AlB2-type LuB2 (P6/mmm): theory against experiment

Lattice constant c. Calculations give 3.655 Å with revPBE+D3, 3.706 Å with HSE06, 3.701 Å with PBE0, 3.698 Å with PBE, 3.699 Å with r2SCAN, 3.685 Å with optB86b-vdW, 3.674 Å with r²SCAN+D4, 3.726 Å with RPBE, 3.76 Å with BLYP, 3.655 Å with AM05, 3.708 Å with optB88-vdW, 3.621 Å with LDA, 3.654 Å with PBEsol and 3.725 Å with rVV10. Measurements give 3.704 Å (hexagonal), 3.706 Å (diffraction) and 3.694 Å (hexagonal AlB2 type, powder XRD).

Volume. Calculations give 11.2 Å³/atom with HSE06, 11.2 Å³/atom with PBE0, 11.12 Å³/atom with PBE+rVV10L, 11.11 Å³/atom with r2SCAN, 10.88 Å³/atom with PBEsol, 11.01 Å³/atom with r²SCAN+D4, 10.9 Å³/atom with WC, 11.63 Å³/atom with vdW-DF2, 11.17 Å³/atom with PBE, 11.28 Å³/atom with SevenNet-l3i5 (machine-learned potential), 11.35 Å³/atom with revPBE, 11.27 Å³/atom with PET-OMat-S (machine-learned potential), 10.59 Å³/atom with LDA and 11.19 Å³/atom with PET-OMATPES (a learned potential that was trained on r²SCAN), at its own relaxed structure and not DFT's. Measurements give 11.26 Å³/atom (diffraction).

Lattice constant a. Calculations give 3.224 Å with rev-vdW-DF2, 3.213 Å with PBEsol, 3.237 Å with PBE0, 3.236 Å with r²SCAN0, 3.251 Å with revPBE, 3.234 Å with PBE, 3.231 Å with HSE06, 3.231 Å with r2SCAN, 3.196 Å with revPBE+D3, 3.236 Å with BEEF-vdW, 3.202 Å with HSE06+D3, 3.181 Å with LDA, 3.224 Å with r²SCAN+rVV10 and 3.223 Å with vdW-DF-cx. In the lab it is 3.246 Å (hexagonal) and 3.244 Å (diffraction).